First-principles data

Q: What does HSE06+D3 give for CClF3 (Cmc21) (remark: doubtful: two programs disagree under rVV10)?
A: The a is 7.277 Å, the cell parameter along the b axis is 9.699 Å, the lattice parameter c is 4.783 Å, the shortest center-to-vertex distance in the C coordination polyhedron is 1.333 Å and the distance from carbon to the furthest atom in its first coordination sphere is 1.334 Å.

Task: estimate the r2SCAN result for trigonal Bi2Se3 (P31c) (+2% (10-10) biaxial strain, out-of-plane dimension fixed).
Answer: electron effective mass 0.28 m0
Experimentally, unstrained Bi2Se3 (R-3m) has an electron mass of 0.155 m_e.

Q: What does r2SCAN give for trigonal CaRh2S6 (P-31m)?
A: The density is 4.199 g/cc, the average nearest-neighbor distance is 2.414 Å, the a is 6.446 Å, the lattice parameter c is 4.817 Å and the average distance from the Ca site to its 6 nearest neighbors is 2.763 Å.

Q: What does r2SCAN give for Li2CrBr4 (C2/m)?
A: The direction-averaged hole mass mh (harmonic mean) is 3.202 m0 and the maximum local spin moment is 3.784 μ_B.

Q: What does PBEsol give for tetragonal Mn3Pt (P-4m2) (ε_[100] = +1.6%, uniaxial)?
A: The mean atomic volume is 12.7 Å^3/atom.
Measurements on unstrained Mn3Pt (Pm-3m) find a volume of 14.08 Å³/atom (diffraction).

Q: What does LDA give for Zr2GaC (P63/mmc)?
A: The average DOS within approximately ±0.2 eV of the Fermi level is 0.373 states/eV per atom.

Task: estimate the PET-MAD-S 1.6 (machine-learned potential) result for Ta4C3P (R-3m).
Answer: E_f -0.72 eV per atom

Q: What does AM05 give for hexagonal C2InSnV4 (P-6m2) (remark: doubtful: it includes the strain energy of another functional's geometry)?
A: The E_f is -0.41 eV per atom.

Task: estimate the r2SCAN+D3(BJ) result for monoclinic Br6C6 (P21/c) (+1.5% (100) biaxial strain, out-of-plane dimension fixed).
Answer: computed band-gap energy 2.62 eV

Q: What does MN12-SX give for C6H6N2OSe2 (P21)?
A: The computed band-gap energy is 2.01 eV.

Task: estimate the r2SCAN+D3(BJ) result for monoclinic BiSbSeTe2 (C2) (2 GPa) (remark: doubtful: the gap is so narrow that the bands may be crossed or inverted).
Answer: computed lowest direct band-gap energy E_dir 0.588 eV

Q: What does HSE06 give for infinite-layer CaCuO2 (shear strain of +1.8% between the [001] and [100] directions)?
A: The computed band-gap energy is 0.00 eV.
Measurements on unstrained CaCuO2 (P4/mmm) find a band gap of 1.5 eV.

Task: estimate the PBEsol result for B4As3N (P-43m).
Answer: bulk elastic modulus 169 GPa

Task: estimate the PBEsol result for tetragonal Mg2O4Ti (I-42d).
Answer: E_f -2.90 eV per atom
In the lab, Mg2O4Ti (alloy, Fd-3m) shows a formation enthalpy of -2163 kJ/mol (298 K, quoted from thermochemical tables).

Task: estimate the PBEsol result for rhombohedral Hf2N4Sc3 (R-3m) (ε_[0001] = -1%, uniaxial).
Answer: mean atomic volume 12.6 Å^3/atom

Task: estimate the r2SCAN result for tetragonal F4Tl2V (I4/mmm) (-1% (110) biaxial strain).
Answer: average DOS within approximately ±0.2 eV of the Fermi level 0.153 states/eV per atom, DOS spin polarization near EF 83.24 %, maximum local spin moment 2.646 μ_B, elastic strain energy 0.955 meV/atom and average in-plane stress (tensile positive) -0.696 GPa